First-principles data

Task: estimate the PET-OMat-S (machine-learned potential) result for FeCu2Ga4 (I4/mmm).
Answer: V/N 14.4 Å³ per atom

Q: What does HSE06 give for BaPdAs (P-6m2)?
A: The V/N is 26.2 Å³ per atom.

Q: What does PET-MAD-S 1.6 (machine-learned potential) give for AgHg2InSe4 (I-42m)?
A: The V/N is 28.9 Å³ per atom.

Q: What does optB88-vdW give for LiLaRhSb (F-43m)?
A: The V/N is 20.6 Å³ per atom.

Q: What does HSE06 give for BaSr3Zn2 (P4mm)?
A: The V/N is 40.3 Å³ per atom.

Task: estimate the PBEsol result for ε-Ag3Sn (Pmmn) (-0.75% uniaxial strain along [010]).
Answer: V/N 18.1 Å³ per atom
In the lab, unstrained Ag3Sn (Pmmn) shows a volume of 18.49 Å³/atom (diffraction).

Q: What does HSE06 give for In2MnZnF6 (Fm-3m) (-2% biaxial strain in the (110) plane)?
A: The V/N is 14.6 Å³ per atom.

Q: What does r²SCAN+SOC give for MoAgZn2 (P4/mmm)?
A: The V/N is 15.0 Å³ per atom.

Q: What does LDA give for BiGaO3 (Cm) (at 6 GPa) (remark: doubtful)?
A: The V/N is 11.9 Å³ per atom.

Task: estimate the LDA result for Ag3PS4 (I-42m).
Answer: V/N 20.4 Å³ per atom
As measured, Ag3PS4 (Pmn21) has a volume of 21.32 Å³/atom (diffraction).

Q: What does LDA give for LiLaTe2 (R-3m)?
A: The V/N is 29.5 Å³ per atom.

Task: estimate the HSE06 result for ZrSnS3Se (C2/m).
Answer: V/N 24.6 Å³ per atom

Q: What does LDA give for CdHg2ZnTe4 (R3m)?
A: The V/N is 32.2 Å³ per atom.

Task: estimate the MACE-MPA-0 (machine-learned potential) result for FeRh2In (P4/mmm) (-4.5% uniaxial strain along [100]).
Answer: V/N 15.1 Å³ per atom

Q: What does r²SCAN+SOC give for W7Ag (C2/m)?
A: The V/N is 16.0 Å³ per atom.

Task: estimate the rVV10 result for Ag2TeCl6 (R-3).
Answer: V/N 25.6 Å³ per atom